Simulation summary

Compound & Symmetry & Case & Method & Remark & Result & experimental value \\
\hline
Ge6Si5Sn & Cm & - & MACE-MPA-0 (machine-learned potential) & - & volume 22.8 Å³/atom & - \\
V6GaGe & Pm-3 & +1% biaxial strain in the (001) plane & MACE-MPA-0 (machine-learned potential) & - & volume 13.5 Å³/atom & - \\
Al2NP & R-3m & - & TPSS & - & N(E) within ~0.2 eV of E_F 0.200 states/eV per atom; mean Fermi velocity ⟨v_F⟩ 8.021 10⁵ m/s & - \\
ReSeTe & - & 2D sheet, cell parameters taken from WSeTe & SevenNet-l3i5 (machine-learned potential) & doubtful: it relaxed to a cell whose proportions differ from the given one's by over 8% & lowest Γ-point phonon frequency excluding acoustic modes (imaginary reported as negative) 69.07 1/cm & - \\
RuWN2 & P3m1 & - & PBE & - & unit cell dimension a 2.892 Å; c-axis length 6.393 Å; ρ 11.22 g cm⁻³; average nearest-neighbor distance 2.018 Å & - \\
C6TaV4W & P-6 & (0001)-plane biaxial strain: +0.8% & PBEsol & - & N(E) within ~0.4 eV of E_F 0.851 states/eV per atom; elastic strain energy 2.201 meV per atom; ⟨σ_∥⟩ (tension positive) 4.849 GPa & - \\
CuInSn & I4mm & - & PBE+D3(BJ) & doubtful & N(E) within ~0.2 eV of E_F 0.464 states/eV per atom; mean Fermi velocity ⟨v_F⟩ 10.06 10⁵ m/s & - \\
PtTaTe4 & C2/m & - & rev-vdW-DF2 & without LO-TO splitting & highest Γ-point phonon frequency 163 1/cm & - \\
C2WZr & R-3m & - & LDA & - & average nearest-neighbor distance 2.209 Å; unit cell dimension a 3.156 Å; c-axis length 15.51 Å; ⟨d_NN⟩ (Zr site, 6-fold coordination) 2.288 Å & - \\
Co5RhW2 & Amm2 & (100)-plane biaxial strain: +1% & PBEsol & - & volume 11.8 Å³/atom & - \\
MnFe2PdB2 & Cmm2 & - & PBEsol & - & magnetic moment per atom 0.83 μ_B/atom & - \\
MnFe4Co2Ni3 & P4mm & on the lattice of MnFe4Pd2Ni3 & r2SCAN & - & magnetic moment per atom 2.13 μ_B/atom & - \\
CrN3TiZr & Imm2 & +2% (001) biaxial strain, out-of-plane dimension fixed & SevenNet-0 (machine-learned potential) & - & elastic strain energy 15.21 meV per atom; ⟨σ_∥⟩ (tension positive) 11.32 GPa & - \\
GaIn3P4 & P-43m & -2.4% axial strain in the [110] direction & r2SCAN+D3(BJ) & - & computed E_gap 1.22 eV & In0.75Ga0.25P (P63mc): band gap = 1.6 eV (nanostructure, 10 K, photoluminescence assigned to band-to-band emission) \\
MoVS4 & P-6m2 & +0.5% biaxial strain in the (0001) plane & PBE+D3(BJ) & - & N(E) within ~0.2 eV of E_F 0.298 states/eV per atom; degree of spin polarisation around E_F -41.33 %; maximum local spin moment 0.693 μ_B & - \\
CaCoO3 & Pm-3m & - & PBEsol & - & unit cell dimension a 3.704 Å; ρ 4.804 g cm⁻³; average nearest-neighbor distance 2.005 Å; distance from calcium to the closest atom in its first coordination shell 2.619 Å; distance from calcium to the furthest atom in its first coordination sphere 2.619 Å & a = 3.734 Å (cubic perovskite) \\
NbSTe & F-43m & - & PBE & - & volume 25.2 Å³/atom & - \\
Al8P7As & Cm & -1% biaxial strain in the (010) plane & PBEsol & - & harmonic average of the effective mass of holes over crystal directions 0.270 mₑ; elastic strain energy 2.273 meV per atom; ⟨σ_∥⟩ (tension positive) -1.672 GPa & - \\
Ca2Ir2O5 & Pbam & - & PBEsol & - & volume 11.5 Å³/atom & - \\
CoMo & P-6m2 & - & PBE & - & ρ 9.696 g cm⁻³; average nearest-neighbor distance 2.619 Å; unit cell dimension a 2.697 Å; c-axis length 4.212 Å; ⟨d_NN⟩ (Mo site, 12-fold coordination) 2.658 Å & - \\
Li2NbO6Ta & Amm2 & (100)-plane biaxial strain: -0.75% & PBEsol & - & unit cell dimension a 5.650 Å; cell parameter along the b axis 6.513 Å; c-axis length 7.482 Å; ρ 4.628 g cm⁻³; average nearest-neighbor distance 1.895 Å; distance from niobium to the closest atom in its first coordination shell 1.773 Å & - \\
CaCu5-type Pt5Sr & - & - & r2SCAN & - & N(E) within ~0.2 eV of E_F 0.536 states/eV per atom & - \\
tetragonal HfO2 & - & -3.6% (001) biaxial strain, out-of-plane dimension fixed & PBEsol & doubtful & elastic strain energy 62.83 meV per atom & - \\
AgAl & Pm & +3% biaxial strain in the (001) plane, other dimensions held & r2SCAN & - & average nearest-neighbor distance 2.815 Å; distance from silver to the closest atom in its first coordination shell 2.751 Å; distance from silver to the furthest atom in its first coordination sphere 3.023 Å & - \\
AlInNSb & P3m1 & - & PBEsol & - & unit cell dimension a 3.877 Å; c-axis length 6.567 Å; ρ 5.393 g cm⁻³; average nearest-neighbor distance 2.157 Å; distance from nitrogen to the closest atom in its first coordination shell 1.863 Å; distance from nitrogen to the furthest atom in its first coordination sphere 1.863 Å & - \\
Ba2O9Sn3Sr & P4/mmm & - & PBE & - & volume 14.3 Å³/atom & - \\
O6Pb2TiZr & Amm2 & - & SevenNet-l3i5 (machine-learned potential) & without LO-TO splitting & highest Γ-point phonon frequency 776 1/cm & - \\
GeSc2Se2Te2 & Imm2 & -1.2% uniaxial strain along [001] & PBE & - & unit cell dimension a 5.706 Å; cell parameter along the b axis 5.796 Å; c-axis length 11.22 Å; ρ 5.154 g cm⁻³; average nearest-neighbor distance 2.720 Å; distance from selenium to the closest atom in its first coordination shell 2.621 Å & - \\
O4VW & Cmmm & +1% (010) biaxial strain, out-of-plane dimension fixed & PBE & - & magnetic moment per atom 0.37 μ_B/atom & - \\
BiInSe2Te & R3m & - & PBE+D3(BJ) & - & bulk elastic modulus 37 GPa & - \\
Ge3SiSn4 & P3m1 & shear strain of +1.2% between the [0001] and [11-20] directions & GFN1-xTB (tight binding) & - & elastic strain energy 0.247 meV per atom; shear stress component 0.225 GPa & - \\
CdI2 & - & 2D sheet & PBE+D3 & - & E_vac − E_CBM 3.87 eV & - \\